Calculated properties

AuHg2GaTe4 in I-42m
functional: PET-OMat-S (machine-learned potential)
formation energy from the elements: -0.20 eV per atom

Pt2Ag3 in I4/mmm, keeping the Pt2Pd3 lattice
functional: OFR2
D(E) averaged from about 0.2 eV below to about 0.2 eV above EF: 0.409 states/eV per atom

LaScAl2O6 in P4/mmm
functional: AM05
average electron effective mass: 0.71 mₑ

RuCu2 in Cmcm
functional: r2SCAN+rVV10
D(E) averaged from about 0.2 eV below to about 0.2 eV above EF: 0.929 states/eV per atom

Cu2MnGeS4 in I-42m, (001) plane strained biaxially by +2%
functional: HSE06
net magnetization: 0.62 μ_B/atom

MgTe in P42/mnm, +1% uniaxial strain along [100]
functional: WC
computed direct gap Eg,dir: 2.367 eV
observed: unstrained MgTe (F-43m): band gap = 3.5 eV (quoted in the Experimental column of Table 1)

Sb4As2TeS3 in Cm, uniaxial strain ε = +1.6% along [010]
functional: TM
computed direct gap Eg,dir: 0.288 eV

SnGe2C3Si2 in P1, (001) plane strained biaxially by -2.4%
functional: N12
cell volume per atom: 13.5 Å^3/atom